DFT results

At the hybrid DFT (HSE06) level, orthorhombic silicon diarsenide shows a calculated minimum direct energy gap of 1.63 eV and a calculated E<sub>gap</sub> with SO coupling of 1.49 eV.
According to DFT (r2SCAN), CdAl<sub>2</sub>GeN<sub>4</sub> (I-42m, No. 121) has a formation energy of -0.8 eV/atom.
According to DFT (r2SCAN), IrTaO4 (Cmmm) has a net magnetic moment μ of 0.0 Bohr magnetons per atom.
At the DFT (r2SCAN) level, Mg3Al2N4 (C2/c) shows an average volume per atom of 11 Å³ per atom.
At the DFT (r2SCAN) level, Th<sub>5</sub>Co<sub>2</sub> (C2/c, No. 15) shows an average volume per atom of 26 Å³ per atom.
According to DFT (r2SCAN), a Fe<sub>2</sub>GeO<sub>5</sub>(1-10) slab (P-1, No. 2) has a surface energy per unit area of 1.0 J/m2.
According to HSE06+D3, NaZn<sub>2</sub>InTe<sub>4</sub> (I-42m, No. 121) has a calculated energy gap of 2.1 eV.
According to hybrid DFT (HSE06), SrSbO<sub>3</sub> (P2<sub>1</sub>/c, No. 14) has a formation energy of -2.0 eV/atom.
According to the study of a defect in DD-RSH-CAM (with r2SCAN+rVV10's lattice and size correction), In on As's site in In3AsP2 (Cc) has a DD-RSH-CAM donor ionization energy of 0.59 eV, an E<sub>A</sub> − E<sub>VBM</sub> of the defect (DD-RSH-CAM) of 1.00 eV and a DD-RSH-CAM energy separation between the deepest defect level and the nearer of the VBM and CBM of 0.53 eV.
At the r2SCAN+rVV10 level, a CsK<sub>4</sub>Bi<sub>4</sub>(20-1) slab (C2/m, No. 12) shows a surface energy per unit area of 0.2 J/m2.
According to DFT (PBEsol), YCrB4 (Pbam) has an average volume per atom of 10 Å³ per atom. When it is measured, the volume is 9.87 Å³/atom (diffraction).
At the DFT (r2SCAN) level, a cristobalite-type phosphoryl nitride(001) slab (I2<sub>1</sub>2<sub>1</sub>2<sub>1</sub>, No. 24) shows a surface energy per unit area of 1.4 J/m2.